First-principles data

Crystal; Symmetry; System; Method; Remark; Result; measured
tetragonal niobium arsenide (NbAs); I41md, no. 109; -; r2SCAN meta-GGA; -; "a-axis length 3.456 angstrom; lattice parameter c 11.78 angstrom; volumetric mass density 7.919 g cm⁻³; average nearest-neighbor distance 2.625 angstrom; shortest As–neighbor distance in the first coordination shell 2.625 angstrom; distance from As to its farthest first-shell neighbor 2.629 angstrom"; a = 3.452, c = 11.68 Å (NbAs type), density = 7.93 g/cm³ (tetragonal)
cubic Rh7Au; Fm-3m, no. 225; uniaxial strain ∥ [110]: +2.4%; GFN1-xTB (tight binding); -; volume 14.8 A^3/atom; -
tetragonal CoFe3Gd4Si4; I-42m, no. 121; -; PET-OMat-S (machine-learned potential); without LO-TO splitting; highest phonon wavenumber at q = 0 (without LO–TO splitting) 382 cm^-1; -
trigonal Sn3W2S6Se4; P3m1, no. 156; -; HSE06 hybrid DFT; -; computed electronic band gap 0.00 eV; -
cubic IrBa3O6; Fm-3m, no. 225; -; PBEsol+SOC; -; "N(E) within ~0.2 eV of E_F 0.444 states/eV per atom; maximum local spin moment 0.995 μB; largest absolute orbital contribution to an atom's magnetic moment 0.091 μB"; -
tetragonal Pt4W; I4/m, no. 87; biaxially strained by +2.4% in the (110) plane; rSCAN; -; N(E) within ~0.2 eV of E_F 0.817 states/eV per atom; -
MoIr8; I4/mmm; -; DFT (PBEsol); -; volume 14.1 A^3/atom; -
VCo2Sn; Fm-3m; -; r2SCAN meta-GGA; -; "polycrystalline transverse sound velocity 2.721 km/s; Debye temperature from elastic constants 383.8 K"; -
ZrFeH; Pmma; -; DFT (PBEsol); -; "G_H 60.94 GPa; E_Hill 162.2 GPa; ν_H 0.331; v_L (polycrystal) 5.730 km/s; polycrystalline transverse sound velocity 2.879 km/s; Debye temperature from elastic constants 430.3 K"; -
BaAg2TlSe4; I-42m; -; HSE06 hybrid DFT; -; E_form -0.71 eV/atom; -
tetragonal TiHgCu2S4; I-42m, no. 121; uniaxial strain ∥ [100]: +0.75%; HSE06 hybrid DFT; -; conduction-band effective mass 0.64 m0; -
trigonal Pt7Fe2; P-31m, no. 162; -; EAM (force field); -; volume 14.0 A^3/atom; -
rhombohedral CrV4; R-3m, no. 166; -3% axial strain along [0001] at fixed cross-section; SCAN; -; N(E) within ~0.2 eV of E_F 1.394 states/eV per atom; -
R-niobium pentoxide; -; uniaxial strain ∥ [001]: +1.2%; DFT (PBEsol); -; volume 14.0 A^3/atom; unstrained Nb2O5 (C2/m): volume = 14.64 Å³/atom (diffraction)
monoclinic Bi2HgO4; C2/m, no. 12; -; r2SCAN meta-GGA; doubtful; hole conductivity effective mass (directional harmonic mean) 1.821 m0; -
orthorhombic NiZrSi3; Cmmm, no. 65; under 12 GPa; r2SCAN meta-GGA; -; "a-axis length 3.795 angstrom; length of lattice vector b 19.95 angstrom; lattice parameter c 3.691 angstrom; volumetric mass density 5.567 g cm⁻³; average nearest-neighbor distance 2.283 angstrom; shortest Si–neighbor distance in the first coordination shell 2.125 angstrom"; -
hexagonal Al4CoU; P-62m, no. 189; uniaxial strain ∥ [0001]: +2%; r2SCAN meta-GGA; doubtful; "N(E) within ~0.4 eV of E_F 0.607 states/eV per atom; spin polarisation of the electronic states near the Fermi level 29.46 %; maximum local spin moment 2.011 μB; energy relative to the unstrained structure 3.368 meV atom⁻¹; uniaxial stress σ (positive in tension) 3.354 GPa"; -
orthorhombic copper zinc germanium sulfide (Cu2ZnGeS4); Ama2, no. 40; -; r2SCAN meta-GGA; -; E_form -0.47 eV/atom; -
hexagonal Hf3Nb3GeSi2; P-62m, no. 189; using the Zr3Hf3GeSi2 cell parameters; r2SCAN meta-GGA; -; computed electronic band gap 0.00 eV; -
D019 GaFe3; -; uniaxial strain ∥ [0001]: +2%; CHGNet 0.3.0 (machine-learned potential); -; volume 12.2 A^3/atom; unstrained GaFe3 (Pm-3m): volume = 12.45 Å³/atom (diffraction)
Nb3Cr; Immm; -; r2SCAN-L; -; volume 16.5 A^3/atom; -
wurtzite zinc telluride; P63mc, no. 186; biaxially strained by -2.4% in the (10-10) plane; DD-r2SCANH; -; computed min. direct gap 2.322 eV; ZnTe (P63mc): band gap = 2.3 eV (nanostructure, micro-photoluminescence of single nanowires at room temperature)
orthorhombic Al3TaTi2; Cmmm, no. 65; -; PET-OMat-S (machine-learned potential); -; bulk modulus B 126 GPa; -
orthorhombic Ta2Se5; Pmmn, no. 59; -; r2SCAN+rVV10; -; computed min. direct gap 1.081 eV; -